Computed values

formula, space group, system, theory, remark, result, lab value
nickel thiophosphate, #12, under biaxial strain of +1% in the (001) plane, DFT (LDA), -, volume 17.2 Å³ per atom, -
Sr₂FeBiO₆, #123, lattice fixed to that of Sr₂FeNbO₆, DFT-PBEsol, -, net magnetic moment 0.33 μB per atom, -
In2AlP3, I-4m2, -, PET-OMAD-S (machine-learned potential), -, formation energy -0.31 eV per atom, -
PTO, #160, -, PET-OMat-S (machine-learned potential), -, volume 12.9 Å³ per atom, "PbTiO3 (P4mm): volume 12.67 Å³/atom (158 K, diffraction)"
Ga₄P₂AsSb, #38, +3% strain applied along the [100] axis, DFT-PBE, -, volume 24.1 Å³ per atom, -
CaMgZn₄As₄, #10, under biaxial strain of -2.4% in the (001) plane, LDA+U, -, "energy relative to the unstrained cell 10.65 meV/atom; mean in-plane stress, positive in tension -3.735 GPa", -
Sn₆SSe₃Te₂, #12, under biaxial strain of -1.2% in the (001) plane, DFT-PBEsol, -, "energy relative to the unstrained cell 2.204 meV/atom; mean in-plane stress, positive in tension -1.086 GPa", -
Zn₂AsI, #160, -, r2SCAN+D3(BJ), -, mean electron effective mass 0.15 electron masses, -
CdHgSeTe, #119, -, WC, doubtful: it includes the strain energy of another functional's geometry, formation energy -0.26 eV per atom, -
B2 AuMg, #221, +3.6% strain applied along the [001] axis, EAM (force field), -, "energy relative to the unstrained cell -2.160 meV/atom; uniaxial stress, positive in tension -1.074 GPa", -
In₂GaAlAs₄, #115, -, SCAN, -, theoretical band gap 0.58 eV, -
Na₃TaSe₄, #217, -, HSE06@PBE, -, theoretical smallest direct gap 2.578 eV, -